Calculated properties

HSE06+D3 gives Bi2OS2 in P4/nmm (+1.5% biaxial strain in the (110) plane) a computed minimum vertical band gap of 1.249 eV, a strain-induced change in total energy of 4.392 meV/atom and an average in-plane stress (σxx + σyy)/2 (tensile > 0) of 2.182 GPa. In experiments on Bi2OS2 (P4/nmm), the optical gap is 0.99 eV (from a Tauc plot that assumes a direct transition, at an unstated temperature, by diffuse reflectance, on a powder).
HSE06 gives HfZrO in P3m1 (+1.2% shear strain between [0001] and [1-100]) a computed band gap of 0.0 eV.
PBEsol gives tantalum digermanide (TaGe₂) in No. 180 (P = 15 GPa) a computed band gap of 0.0 eV. Experiment gives TaGe2 (C40, P6222) at ambient pressure a band gap of 0 eV (a metal, no gap).
PBEsol gives Nb1 Sn1 Zn6 in No. 123 (at the lattice parameters of NbPd₆Sn) an average DOS within approximately ±0.2 eV of the Fermi level of 0.347 states/eV per atom.